Comparing methods with experiment: volume

### ortho-II Ba4Y2Cu6O13
| source | value | notes |
|---|---|---|
| DFT-r2SCAN | 13.92 Å³/atom | calculated |
| measured | 14.02 Å³/atom | diffraction |

### C10H8B2N4F4 (C2/m)
| source | value | notes |
|---|---|---|
| r²SCAN+rVV10 | 9.38 Å³/atom | calculated |
| measured | 9.80 Å³/atom | 100 K, diffraction |
| measured | 10.12 Å³/atom | 293 K, diffraction |

### C6H12Cl4N2O2Sn (P-1)
| source | value | notes |
|---|---|---|
| r²SCAN+rVV10 | 11.95 Å³/atom | calculated |
| measured | 12.34 Å³/atom | 120 K, diffraction |

### C6H11N3 (C2/c)
| source | value | notes |
|---|---|---|
| r²SCAN+rVV10 | 8.09 Å³/atom | calculated |
| measured | 8.64 Å³/atom | 193 K, diffraction |

### C20H10F10 (P-1)
| source | value | notes |
|---|---|---|
| r²SCAN+rVV10 | 10.07 Å³/atom | calculated |
| measured | 11.21 Å³/atom | 293 K, diffraction |

### TaCr2 (P63/mmc)
| source | value | notes |
|---|---|---|
| DFT (LDA) | 13.13 Å³/atom | calculated |
| DFT-PBE | 13.88 Å³/atom | calculated |
| DFT-r2SCAN | 13.68 Å³/atom | calculated |
| DFT-PBEsol | 13.46 Å³/atom | calculated |
| DFT-HSE06 | 13.49 Å³/atom | calculated |
| measured | 14.11 Å³/atom | diffraction |

### Ni2TiSn (Fm-3m)
| source | value | notes |
|---|---|---|
| DFT-PBE | 14.36 Å³/atom | calculated |
| PBE0 | 13.86 Å³/atom | calculated |
| DFT-r2SCAN | 13.95 Å³/atom | calculated |
| DFT (LDA) | 13.31 Å³/atom | calculated |
| LAK | 14.58 Å³/atom | calculated |
| measured | 14.11 Å³/atom | diffraction |

### BaYb6Si7O24 (P21/m)
| source | value | notes |
|---|---|---|
| DFT-r2SCAN | 12.94 Å³/atom | calculated |
| measured | 12.92 Å³/atom | diffraction |

### Li2CaHfF8 (I-4)
| source | value | notes |
|---|---|---|
| DFT-PBE | 11.84 Å³/atom | calculated |
| r²SCAN+rVV10 | 11.18 Å³/atom | calculated |
| DFT-r2SCAN | 11.33 Å³/atom | calculated |
| DFT-HSE06 | 11.49 Å³/atom | calculated |
| measured | 11.43 Å³/atom | diffraction |

### Ca(VO)2(PO4)2 (Fdd2)
| source | value | notes |
|---|---|---|
| PBE+U | 11.51 Å³/atom | calculated |
| DFT-HSE06 | 11.13 Å³/atom | calculated |
| r²SCAN+U | 11.09 Å³/atom | calculated |
| measured | 11.15 Å³/atom | 293 K, diffraction |

### C18H10F8 (P-1)
| source | value | notes |
|---|---|---|
| r²SCAN+rVV10 | 10.06 Å³/atom | calculated |
| measured | 10.60 Å³/atom | 100 K, diffraction |

### CrRhAs (P-62m)
| source | value | notes |
|---|---|---|
| DFT-r2SCAN | 14.94 Å³/atom | calculated |
| DFT-PBE | 14.93 Å³/atom | calculated |
| measured | 14.58 Å³/atom | diffraction |

### Na2Al2As3 (P21/c)
| source | value | notes |
|---|---|---|
| DFT-PBEsol | 22.42 Å³/atom | calculated |
| DFT-r2SCAN | 22.72 Å³/atom | calculated |
| PET-MAD-S 1.6 (machine-learned potential) | 22.8 Å³/atom | calculated |
| DFT-HSE06 | 22.8 Å³/atom | calculated |
| measured | 22.70 Å³/atom | diffraction |

### Ho2Mo2C3 (C2/m)
| source | value | notes |
|---|---|---|
| DFT-r2SCAN | 14.59 Å³/atom | calculated |
| measured | 14.50 Å³/atom | diffraction |

### BaFeF5 (P21/c)
| source | value | notes |
|---|---|---|
| r²SCAN+U | 15.31 Å³/atom | calculated |
| measured | 15.30 Å³/atom | diffraction |

### DyPtIn (P-62m)
| source | value | notes |
|---|---|---|
| DFT-PBE | 21.98 Å³/atom | calculated |
| DFT-r2SCAN | 21.49 Å³/atom | calculated |
| measured | 21.29 Å³/atom | diffraction |